Compound & Symmetry & System & Theory & Remark & Ionization energy [eV] & experiment \\
\hline
ZnMg$_{2}$Si$_{3}$N$_{6}$ & Cm & (010) surface plane, 4.6 Å slab & PW91 & - & 5.08 & - \\
ordered Ga$_{0.5}$Al$_{0.5}$P & P3m1 & (11$\bar{2}$0) surface plane, 3.9 Å slab & r²SCAN & - & 6.13 & - \\
ZrO2 & Pca21 & (100) surface, 10.5 Å film & HSE06@PBE & - & 8.54 & - \\
ordered Sr$_{0.5}$Ca$_{0.5}$S$_{0.5}$Te$_{0.5}$ & R3m & (11$\bar{2}$0) surface plane, 8.8 Å slab & PBE+D3(BJ) & - & 4.39 & - \\
chalcopyrite GaCuS$_{2}$ & I$\bar{4}$2d & (110) surface plane, 3.8 Å slab & DFT-LDA & - & 5.86 & - \\
α-Ge & - & (111) surface plane, H-terminated 10.0 Å slab & GGA-PBE & - & 4.51 & - \\
ordered PbS$_{0.5}$Se$_{0.5}$ & - & atomically thin sheet & HSE & doubtful & 4.55 & - \\
1T-PtSe$_{2}$ & P$\bar{3}$m1 & atomically thin sheet, layer count 3 & SCAN & - & 4.77 & - \\
AlBNP & Cm & (010) surface plane, 7.7 Å slab & PBE+D3(BJ) & - & 4.48 & - \\
GaGeTe & R$\bar{3}$m & atomically thin sheet, layer count 2 & DFT-LDA & - & 4.90 & - \\
rutile TiO2 & P42/mnm & (100) surface, 4.6 Å film & GGA-PBEsol & - & 8.01 & TiO2 (P42/mnm): ionisation energy 7.57 eV (single crystal, (001) face, UPS work function plus XPS valence-band edge) \\
CsSbF$_{6}$ & R$\bar{3}$ & (11$\bar{2}$0) surface plane, 3.8 Å slab & GGA-PBE & - & 9.26 & - \\
molybdomenite (PbSeO$_{3}$) & - & atomically thin sheet, layer count 2 & PBE+rVV10L & - & 5.88 & - \\
Al$_{2}$CuAgO$_{4}$ & P$\bar{6}$m2 & (11$\bar{2}$0) surface plane, 7.3 Å slab & vdW-DF-cx & - & 4.82 & - \\
Te$_{8}$Se & C2 & (100) surface plane, 14.8 Å slab & GGA-PBEsol & - & 4.75 & - \\
LuN & Fm$\bar{3}$m & (001) surface plane, 11.7 Å slab & GGA-PBE & - & 3.27 & - \\
AlSc$_{2}$N$_{3}$ & Immm & (001) surface plane, 9.2 Å slab & GGA-PBEsol & - & 3.31 & - \\
HgPbSe$_{2}$ & R3m & atomically thin sheet, layer count 2 & rev-vdW-DF2 & doubtful & 6.01 & - \\
CaFCl & P6$_{3}$/mmc & (11$\bar{2}$0) surface plane, 5.9 Å slab & PBE+D3(BJ) & - & 6.33 & - \\
ZnWO4 & P2/c & (001) surface, 10.0 Å film & GGA-PBE & - & 7.74 & - \\
Li4SrP2 & R-3m & (10-10) surface, 6.1 Å film & PBE0@PBE & - & 3.81 & - \\
TiCu$_{4}$S$_{4}$ & I$\bar{4}$2m & (001) surface plane, 21.4 Å slab & GGA-PBEsol & - & 5.60 & - \\
Mg2Cl3Br & P-6m2 & (11-20) surface, 10.8 Å film & HSE03 & - & 7.33 & - \\
ordered In$_{0.5}$Ga$_{0.5}$As$_{0.5}$Sb$_{0.5}$ & Pmm2 & (100) surface plane, 6.6 Å slab & GGA-PBE & - & 4.62 & - \\